Computed values

| Crystal | Symmetry | Case | measured | Theory | Remark | Result |
|---|---|---|---|---|---|---|
| orthorhombic WMoIr2Co4 | Amm2 | - | - | DFT-PBEsol | - | a 4.141 angstrom; cell length b 5.263 angstrom; unit-cell parameter c 9.062 angstrom; crystal density 15.13 g cm⁻³; average nearest-neighbor distance ⟨d_NN⟩ 2.540 angstrom |
| ZrTa2WC4 | C2/m | - | - | DFT (LDA) | - | N(E) within ~0.2 eV of E_F 0.375 states/eV per atom |
| hexagonal Ag12Al5Sn | P-62m | - | - | DFT-HSE06 | - | formation energy from the elements -0.04 eV per atom |
| hexagonal GaP | - | - | GaP (P63mc): a = 3.842, c = 6.335 Å (nanostructure, synchrotron X-ray diffraction); GaP (cubic, F-43m): density = 4.138 g/cm³ (300 K) | DFT-HSE06 | - | a 3.848 angstrom; unit-cell parameter c 6.340 angstrom; crystal density 4.113 g cm⁻³; average nearest-neighbor distance ⟨d_NN⟩ 2.361 angstrom; shortest Ga–neighbor distance in the first coordination shell 2.361 angstrom; largest Ga–ligand distance in the first coordination shell 2.372 angstrom |
| tetragonal U2CoC2 | I4/mmm | - | - | DFT (LDA) | - | N(E) within ~0.2 eV of E_F 1.297 states/eV per atom; single-crystal elastic constant C11 234.5 GPa; single-crystal elastic constant C12 225.7 GPa; single-crystal elastic constant C13 90.99 GPa; single-crystal elastic constant C33 407.9 GPa; single-crystal elastic constant C44 -13.25 GPa |
| ZnGa2SeTe3 | C2 | - | - | DFT-r2SCAN | - | relative energy vs. the P1 ordering with 50% heteroatomic pairs -0.748 meV per atom |
| monoclinic Cu8Al | C2/m | - | - | DFT-PBEsol | - | crystal density 8.408 g cm⁻³; average nearest-neighbor distance ⟨d_NN⟩ 2.527 angstrom; a 8.424 angstrom; cell length b 7.627 angstrom; unit-cell parameter c 3.642 angstrom; β angle of the conventional unit cell 115.4 degrees |
| rhombohedral CoPd3Fe3 | R3m | - | - | DFT-r2SCAN | - | crystal density 9.677 g cm⁻³; average nearest-neighbor distance ⟨d_NN⟩ 2.550 angstrom; a 2.716 angstrom; unit-cell parameter c 43.97 angstrom; ⟨d_NN⟩ (Fe site, 12-fold coordination) 2.647 angstrom |
| trigonal Pd2AuTe6 | P-31m | P-31m atomic arrangement with 33% mixed pairs | - | DFT-HSE06 | doubtful: it includes the strain energy of another functional's geometry | formation energy from the elements -0.26 eV per atom |
| monoclinic MgHg2STe2 | Cm | - | - | DFT-HSE06 | - | a 14.75 angstrom; cell length b 4.478 angstrom; unit-cell parameter c 6.250 angstrom; crystal density 6.318 g cm⁻³; average nearest-neighbor distance ⟨d_NN⟩ 2.612 angstrom; β angle of the conventional unit cell 114.9 degrees |
| orthorhombic Fe5CoPt6 | Immm | - | - | PBEsol+DMFT | - | highest long-lived on-site d-electron moment in the paramagnetic (PM) phase 2.614 Bohr magnetons; maximum equal-time d-shell moment 2.838 Bohr magnetons |
| YBiCu2Te4 | P2/m | - | - | AM05 | doubtful | average electron effective mass 0.51 m₀ |
| V4Mo3Co2 | P-3m1 | at 8 GPa | - | DFT-r2SCAN | - | cell volume per atom 12.9 A^3/atom |
| trigonal Ba6Cr3O14 | P3 | cell parameters taken from Ba6Mo3O14 | - | DFT-PBEsol | - | N(E) within ~0.4 eV of E_F 0.447 states/eV per atom; spin polarisation near the Fermi level 74.21 %; maximum site-projected spin moment 1.151 Bohr magnetons |
| NbTaGe | I4/mmm | - | - | WC | - | N(E) within ~0.2 eV of E_F 0.560 states/eV per atom |
| tetragonal RbCuC2 | P4_2/mmc | - | - | DFT-r2SCAN | - | polycrystalline shear modulus in the Voigt-Reuss-Hill approximation 13.99 GPa; polycrystalline Young's modulus (Hill) 36.47 GPa; single-crystal elastic constant C11 171.5 GPa; single-crystal elastic constant C12 4.35 GPa; single-crystal elastic constant C13 8.53 GPa |
| C2H6IP | Pbca | - | - | HSE06+D3 | - | cell volume per atom 14.1 A^3/atom |
| AuPd2CoSn2 | P3m1 | - | - | PET-OMat-S (machine-learned potential) | - | formation energy from the elements -0.22 eV per atom |
| monoclinic W2N3Cl3 | Pm | - | - | DFT-HSE06 | - | calculated minimum vertical band gap 1.963 eV |
| MgPb4S5 | R-3m | -1% uniaxial strain along [11-20] | - | DFT-HSE06 | - | calculated VBM–CBM gap 0.68 eV |
| rhombohedral MgZn6S6Se | R3m | +2% biaxial strain parallel to (0001) | - | DFT-HSE06 | - | calculated VBM–CBM gap 2.77 eV |
| trigonal Cs3RbK2BiAs | P3m1 | - | - | DFT-HSE06 | - | calculated minimum vertical band gap 0.564 eV |
| Sn2Zn4SSe5 | Cm | - | - | DFT-PBEsol | - | calculated VBM–CBM gap 0.96 eV |
| AlMo5 | Cmmm | +1.5% biaxial strain in the (010) plane, other dimensions held | - | DFT-HSE06 | - | calculated VBM–CBM gap 0.00 eV |
| orthorhombic AgYS2 | Amm2 | - | - | DFT-PBEsol | - | cell volume per atom 22.1 A^3/atom |
| tetragonal TiMo2Ge2 | P4/mbm | - | - | PET-MAD-S 1.6 (machine-learned potential) | - | minimum optical phonon frequency ω_min at the Γ point (imaginary modes negative) -78.25 cm-1 |
| tetragonal ZnAl2Se2S2 | P-4 | - | - | PET-OMat-S (machine-learned potential) | - | polycrystalline shear modulus in the Voigt-Reuss-Hill approximation 26.68 GPa; polycrystalline Young's modulus (Hill) 65.84 GPa; single-crystal elastic constant C11 62.84 GPa; single-crystal elastic constant C12 28.39 GPa; single-crystal elastic constant C13 31.12 GPa; single-crystal elastic constant C33 64.70 GPa |
| tetragonal TiPt2Al | P4/mmm | -2% biaxial strain parallel to (001) | - | DFT-PBEsol | without LO-TO splitting | highest-frequency Γ mode without LO–TO splitting 359 cm-1 |
| monoclinic Cs2RbKCd4Sb4 | C2/m | - | - | DFT-r2SCAN | - | a 24.09 angstrom; cell length b 4.862 angstrom; unit-cell parameter c 8.405 angstrom; crystal density 4.777 g cm⁻³; average nearest-neighbor distance ⟨d_NN⟩ 3.184 angstrom; β angle of the conventional unit cell 110.4 degrees |
| orthorhombic Zr3NbTi2Ge4 | Amm2 | biaxially strained by +1.6% in the (100) plane, cell otherwise fixed | - | PBEsol+SOC | - | N(E) within ~0.2 eV of E_F 0.860 states/eV per atom |
| rhombohedral Al4AsSb3 | R3m | - | - | DFT-r2SCAN | - | crystal density 4.087 g cm⁻³; average nearest-neighbor distance ⟨d_NN⟩ 2.592 angstrom; a 4.285 angstrom; unit-cell parameter c 42.03 angstrom; ⟨d_NN⟩ (As site, 4-fold coordination) 2.548 angstrom |
| orthorhombic Y2ScZn6Al6 | Fmmm | - | - | DFT-HSE06 | - | cell volume per atom 18.1 A^3/atom |